First-principles data

With r2SCAN+U+rVV10, we obtain for a CuO8Sr4(111) slab in Cc, #9 an E_surf of 0.79 J m-2.

With a learned potential (on structures that it relaxed and DFT didn't), we obtain for AlO6Sr2V in Fm-3m, #225 (ion: O, by: vacancy, directions: 3) an Em(V_O) for 3D percolation (MLIP) of 0.58 eV.

With r2SCAN+rVV10, we obtain for Bi5O5Sc9 in P-1, #2 a modulus of rigidity of 43 GPa and a Young's modulus of 111 GPa.

Calculations on As4Os5S6 in P2_1/c, #14 with HSE06 yield a calculated direct band gap of 0.96 eV and a calculated band gap including spin-orbit coupling of 0.78 eV.

With HSE06, we obtain for ordered Cs0.5Rb0.5InS2 in C2/c, #15 a calculated direct band gap of 3.26 eV and a calculated band gap including spin-orbit coupling of 3.23 eV.

With r2SCAN with independent particles and HSE06's gap, at long wavelengths, we obtain for ordered CsMg4Sb0.375As2.625 in P4/mmm, #123 (gap: HSE06, wavelength: 589, thickness: 500) an index of refraction n(λ → ∞) at the independent-particle level of 2.65 and a zero-frequency birefringence at the independent-particle level of 0.035.

Calculations on pyrochlore Ce2La2O7 with r2SCAN yield a compression modulus of 140 GPa.

With r2SCAN, we obtain for a Cu2PdTaTe4(102) slab in P-42m, #111 an E_surf of 0.54 J m-2.

With a learned potential, on a structure that the potential relaxed and DFT didn't, we obtain for Ca2RhSb in Fm-3m a volume after relaxation with a machine-learning interatomic potential instead of DFT of 23.24 Å^3/atom, a formation energy from a machine-learning potential on its own relaxed structure without DFT relaxation of -0.530 eV/atom and a ML-potential decomposition energy (negative if stable, structure relaxed by the potential and not by DFT) of 323 meV atom⁻¹.

Calculations on I2Sn2Te in R-3m, #166 with r2SCAN+rVV10 yield a ΔEf of -0.42 eV/atom.

Calculations on Ac3O7Ta in Cmcm, #63 with r2SCAN+rVV10 yield a net magnetization of 0.00 Bohr magnetons per atom.

Calculations on half-Heusler LiZnAs in F-43m (elements: As and Zn) with r2SCAN+rVV10 yield a ΔE for the lowest-energy As↔Zn site swap of 4.29 eV.

Calculations on PtRb8Te3 in Pm-3m, #221 with HSE06+D3 yield a calculated VBM–CBM gap of 3.00 eV.

With r2SCAN, we obtain for an ordered Ba0.5Ca0.5Sn(010) slab in Pmn2_1, #31 a vacuum work function of 1.60 eV.

Calculations on O7Sc3Ta in Cmcm, #63 with r2SCAN yield a net magnetization of 0.00 Bohr magnetons per atom.

In the lab, CaO3Zr (Pm-3m) shows a volume of 12.99 Å³/atom (diffraction). With HSE06, we obtain for CaO3Zr in R3c, #161 a volume per atom of 13.2 Å^3/atom.

Calculations on MgO10P2Ti2 in P2_1/c, #14 with r2SCAN+rVV10 yield a ΔEf of -2.98 eV/atom.

With r2SCAN, we obtain for N8Si5Sr2 in Pnma, #62 a ΔEf of -1.39 eV/atom.

With r2SCAN, we obtain for AlCNb2 MAX phase a volume per atom of 14.6 Å^3/atom.

With HSE06 with spin-orbit coupling where it matters, at 300 K, we obtain for Sr3Sn2O7 in Cmc21 (carriers: electrons) an electron density-of-states effective mass (HSE06) of 0.40 m₀.

Calculations on an Al2Mg12Zn7(001) slab in Cmmm, #65 with the study of adsorption in HSE06+D4 (starting from r2SCAN's structures) (remark: on one of two sides that nearly tie) yield a Cl adsorption energy (HSE06+D4) of -1.80 eV and a HSE06+D4 adsorption energy difference ΔE_Cl* − ΔE_OH* of -0.41 eV.

With r2SCAN+rVV10, we obtain for the (310) surface of perovskite KMgF3 in Pm-3m an E_surf of 0.90 J m-2.

With r2SCAN, we obtain for a BCMo2(010) slab in Cmcm, #63 a molecular CH4 adsorption energy (DFT, r2SCAN) of -0.09 eV.

With HSE06 (on a learned potential's structures, which DFT didn't relax again where its forces were small, with any size correction from that potential's own relaxations, and in HSE06's lattice), we obtain for MnNiO3 in C2/m, #12 (remark: here with no correction for the supercell's size) a HSE06 migration barrier of interstitial Cu along the lowest-energy path of 0.53 eV.

Calculations on OSc4Sn in C2/c, #15 with r2SCAN yield a ΔEf of -1.30 eV/atom.

With r2SCAN+U+rVV10, we obtain for Fe9H9NO38Si13 in P1, #1 a theoretical density of 2.88 g/cm³ and an energy relative to the most stable decomposition products of 37 meV atom⁻¹.

With r2SCAN+rVV10, we obtain for SbB3O6 in P63 a calculated VBM–CBM gap of 4.19 eV.

With r2SCAN, we obtain for Mg6Al2O9 in P-31m a theoretical density of 3.64 g/cm³, an energy relative to the most stable decomposition products of 75 meV atom⁻¹ and an atomisation energy per atom of 5.54 eV/atom.

In the lab, Mn3N (phase not stated) shows a formation enthalpy of -31.2 kcal/mol (298 K). With r2SCAN, we obtain for Mn3N in Cmcm a ΔEf of -0.36 eV/atom.

As measured, Ir3Si (I4/mcm) has a formation enthalpy of -36.7 kcal/mol (298 K). Calculations on Ir3Si in P4/mbm, #127 (nonmagnetic calculation) with r2SCAN yield a ΔEf of -0.39 eV/atom.

With r2SCAN, we obtain for ordered K0.25Na0.75MgH3 in Im-3, #204 a volume per atom of 11.4 Å^3/atom.

Calculations on CrO6Sb2 in C2/c, #15 with r2SCAN+U yield a calculated VBM–CBM gap of 2.21 eV.